the PtNiGe2 (010) surface (Pmn2_1) (5.6 Å thick) was studied in RPBE (remark: doubtful: it includes the strain energy of another functional's geometry), where its specific surface energy equals 1.21 J/m^2. The (11-20) surface of InBP2 (P3m1) (7.2 Å film) was studied in DFT (PBEsol), where its specific surface energy equals 0.18 J/m^2. Within HSE06 hybrid DFT, monoclinic NaOH (P21/m) is found to have a theoretical minimum direct band gap of 4.836 eV. Within WC, a neutral aluminum-site vacancy in AlBN2 (P-4m2) (64 atoms/cell) is found to have a net μ_spin per cell of 1 μ_B and a maximum site-projected spin moment of 0.220 μ_B. the K2HCl (11-20) surface (R-3m) (6.4 Å thick) was studied in DFT (PBE), where its z_max − z_min of the slab's atomic positions equals 4.574 Å and its shortest interatomic contact equals 2.783 Å. Within DFT (PBE), a slab cut parallel to the (100) plane of AlSnN2Br (thickness ≈ 7 Å, indices referred to the ordered cell) is found to have a work function of 5.25 eV. TiAl3O6 (R3) was studied in SevenNet-l3i5 (machine-learned potential), where its volume equals 9.3 Å^3/atom. A slab cut parallel to the (10-10) plane of zinc(II) oxide (roughly 11 Å in thickness, outermost Zn sites occupied by Mg) was studied in DFT (PBE), where its mean nearest-neighbour (NN) spacing equals 1.949 Å, its thickness between the outermost atoms equals 9.478 Å and its d_NN between a substituted site and the rest of the film equals 1.892 Å. Within r2SCAN+SOC, the AgCuIn4 (110) surface (Cmme) (9.4 Å thick) is found to have a work function of 4.14 eV. Within PBE0@PBE, the GeSiO4 (110) surface (C222_1) (10.0 Å thick) is found to have a theoretical energy band gap of 6.47 eV. mercuric telluride (F-43m) was studied in DFT-LDA (remark: doubtful), where its shear modulus (VRH average) equals 12.22 GPa, its Young's modulus E in the Hill approximation equals 33.77 GPa, its C11 equals 56.02 GPa, its C12 equals 43.07 GPa, its C44 equals 18.69 GPa and its Hill-averaged Poisson ratio equals 0.381. Experiment gives it a shear modulus of 14.7 GPa, a Young's modulus of 39.4 GPa (290 K, Hill average from single-crystal stiffnesses), a C11 of 54.1 GPa (300 K), a C12 of 38.1 GPa (zincblende, 290 K), a C44 of 20.4 GPa (single crystal, 290 K) and a Poisson's ratio of 0.344 (isotropic average of measured elastic constants). Nb6C5N (P-31m) was studied in AM05, where its average DOS within approximately ±0.4 eV of the Fermi level equals 0.435 states/eV per atom and its mixing energy relative to NbN and NbC in the P63/mmc structure equals -10.44 meV per atom. Within WC, the (010) surface of Hg3ZnSe2Te2 (Cm) (8.7 Å film) (remark: doubtful: it includes the strain energy of another functional's geometry) is found to have a specific surface energy of 0.26 J/m^2. α-LiSiNO was studied in r2SCAN meta-GGA, where its theoretical minimum direct band gap equals 6.281 eV. Ca4SeS3 (Pm-3m) was studied in PET-MAD-S 1.6+D3(BJ) (machine-learned potential), where its shear modulus (VRH average) equals 40.08 GPa, its Young's modulus E in the Hill approximation equals 97.66 GPa, its mixing energy relative to CaS and CaSe in the Fm-3m structure equals 11.11 meV per atom, its Hill-averaged Poisson ratio equals 0.218, its isotropic aggregate V_P equals 6.128 km s⁻¹ and its shear sound speed (polycrystalline) equals 3.678 km s⁻¹. In substituting for Al (site 3 of 3) in TiTaAl6 (Cmmm) (1 in 24) was studied in DFT (PBEsol), where its substitution energy equals 0.95 eV. A neutral zinc-site vacancy in indium gallium zinc oxide (R3m) (28 atoms/cell) was studied in DFT (PBEsol), where its mean radial displacement of the defect's first coordination shell (positive outward) equals 0.155 Å and its largest host-atom relaxation distance equals 0.181 Å. the HfMoN2O2 (110) surface (C2/m) (3.7 Å thick) was studied in r2SCAN meta-GGA, where its conduction band minimum below the vacuum level equals 4.25 eV. the Mg4ZnO5 (010) surface (Immm) (6.3 Å thick) was studied in DFT (PBEsol), where its theoretical minimum direct band gap equals 2.681 eV. A 2D sheet of BiAlS3 (P3m1) (3L) was studied in r2SCAN+D4 (remark: doubtful), where its conduction band minimum below the vacuum level equals 3.36 eV. TaNbN (Cm) was studied in DFT-LDA (remark: doubtful: the average over energy may be far from the value at the Fermi level itself, and can even change the other way), where its average DOS within approximately ±0.4 eV of the Fermi level equals 0.390 states/eV per atom. Within DFT (PBEsol), CoNiSi4 (C2/m) is found to have an average DOS within approximately ±0.4 eV of the Fermi level of 0.202 states/eV per atom. the PtNiGe (100) surface (Pmmn) (5.6 Å thick) was studied in PET-OMat-S (machine-learned potential), where its specific surface energy equals 1.14 J/m^2. the AlCu (11-20) surface (P-6m2) (8.3 Å thick) was studied in r2SCAN+D4 (remark: doubtful: it includes the strain energy of another functional's geometry), where its specific surface energy equals 1.46 J/m^2. Sb substituting for Bi (site 3 of 4) in Bi4Se3Te3 (Cm) (1 in 12) was studied in r2SCAN+rVV10, where its theoretical largest spacing between adjacent energy levels near the Fermi level equals 0.276 eV and its theoretical energy of the lowest unoccupied state relative to the highest occupied state equals 0.276 eV. Within DFT-LDA, the gallium(III) antimonide (110) surface (10.8 Å thick) is found to have a valence band maximum below the vacuum level of 4.67 eV. In the lab, it shows an ionisation energy of 4.91 eV ((110) face). delafossite copper scandium oxide (R-3m) was studied in rigid-ion Morse (force field), where its volume equals 12.7 Å^3/atom. In the lab, it shows a volume of 12.75 Å³/atom (diffraction). Within DFT (PBE), the Hf4CN (100) surface (Cmmm) (15.2 Å thick) is found to have a work function of 3.58 eV. Mg2ZnO3 (C2/m) was studied in DFT (PBEsol), where its Mg–neighbour distance averaged over the 6 closest atoms equals 2.107 Å. Sr2HfZrO6 (I4/m) was studied in SevenNet-l3i5 (machine-learned potential), where its volume equals 14.2 Å^3/atom. HgZnSeTe (R3m) was studied in r2SCAN meta-GGA, where its E_form equals -0.43 eV atom⁻¹. Sulfur-site bromine (site 1 of 3) in Rb2GeS3 (C2/m) (5.56% Br doping) was studied in DFT (PBE), where its net μ_spin per cell equals 1.001 μ_B and its maximum site-projected spin moment equals 0.226 μ_B.